DFT results

Calculations on TcMnAs in P-62m (double counting: fixed, kelvin: 600) with PBEsol+DMFT at 600 K with a fixed double counting yield a spectral weight on magnetic ions normalised to the total at the poorer edge of the DMFT energy gap, assigned 0 if there is no gap or a broad band sets it of 0.0 %.

Calculations on Nd2AlO3N in I4mm with DFT-PBEsol yield a PBEsol bandgap without the f bands for the valence state in the Hubbard-I approximation of 0.8 eV.

Calculations on Tl3BaCl5 in P4/nmm with an optimally tuned hybrid with spin-orbit coupling yield a calculated energy gap of 4.54 eV.

Calculations on CaBeSiO4 in I-4 with DFT-HSE06 yield a calculated minimum vertical gap between the valence and conduction bands of 7.54 eV.

Calculations on tetragonal Mo2B in I4/mcm (no spin) with DFT-r2SCAN yield a B0 of 305 GPa. Experiment gives Mo2B (I4/mcm) a bulk modulus of 310 GPa (powder, XRD in a diamond anvil cell to 40 GPa).

With DFT-PBE, we obtain for CrSn2 in C2/c a volume per atom of 20.6 Å^3/atom. Experimentally, CrSn2 (Fddd) has a volume of 19.60 Å³/atom (diffraction).

Calculations on LiNi2FeO4 in P4_122 with r2SCAN+U yield a formation energy of -1.59 eV/atom.

Calculations on RbMg8Se8Br in Pm with r2SCANh yield a magnetic moment per atom of 0.00 μB per atom.

With DFT-r2SCAN, we obtain for NaSrVO4 in P2_1/c a density ρ of 3.75 g cm⁻³, a signed distance to the hull of all other phases (positive above) of -12 meV atom⁻¹ and a cohesive energy per atom of 5.54 eV/atom.

With DFT-r2SCAN, we obtain for Ti5As6 in Cmc21 a magnetic moment per atom of 0.00 μB per atom.

Calculations on antifluorite Mg2Ge in Fm-3m with DFT-HSE06 yield a calculated energy gap of 0.51 eV. Experimentally, Mg2Ge (Fm-3m) has a band gap of 0.57 eV.

With DFT-r2SCAN, we obtain for Mo4MnSiB2 in I4/mcm a formation energy of -0.46 eV/atom.

With DFT-r2SCAN, we obtain for Sc2In3Pb3 in Pmmm a volume per atom of 25.1 Å^3/atom.

With DFT-r2SCAN, we obtain for Mo2MnBe3 in P63/mmc a density ρ of 6.72 g cm⁻³, a signed distance to the hull of all other phases (positive above) of 88 meV atom⁻¹, a cohesive energy per atom of 4.48 eV/atom and a density of states at the Fermi energy of 0.49 per eV per atom.

Calculations on BaP2 in C2/c with diffusion Monte Carlo on cohesion (with LDA's fixed nodes) yield a DMC cohesive energy of 3.84 eV/atom.

With DFT-r2SCAN, we obtain for Cu3GeO5 in P2/m a density ρ of 6.16 g cm⁻³, a signed distance to the hull of all other phases (positive above) of 43 meV atom⁻¹ and a cohesive energy per atom of 4.38 eV/atom.

Calculations on Ba2Ni3F12 in P-1 (gap: HSE06, wavelength: 589, thickness: 500) with r2SCAN+U yield a calculated Kane energy EP of the lowest direct interband transition of 0.00 eV.

With r2SCAN+rVV10, we obtain for MnCrTe2I in Pnma a highest magnetic moment on any atom of 4.27 μB, a saturation magnetic polarisation Js of 0.68 T, an abs(P(EF)) of 100 % and a FM stabilisation energy against the most favourable competing order of 42 meV per magnetic atom.

Calculations on ordered Sr0.5Ca1.5Sn in Pn-3m with DFT-r2SCAN yield a volume per atom of 37.6 Å^3/atom.

With DFT-HSE06, we obtain for Ba2Hg2O3I2 in P-1 a calculated energy gap of 3.21 eV.

Calculations on Hg3AsS4Cl in P63mc with DFT-PBE yield a volume per atom of 27.4 Å^3/atom.

With DFT-r2SCAN, we obtain for Ni4BeAl2Si in P1 (no spin) a density ρ of 6.15 g cm⁻³, a cohesive energy per atom of 4.84 eV/atom and a density of states at the Fermi energy of 0.246 per eV per atom.

With r2SCAN+rVV10, we obtain for MoO3-II a modulus of rigidity of 49 GPa and a Young modulus of 116 GPa.

With r2SCAN+rVV10, we obtain for Ba2AuSbO3 in P3m1 a calculated minimum vertical gap between the valence and conduction bands of 2.51 eV.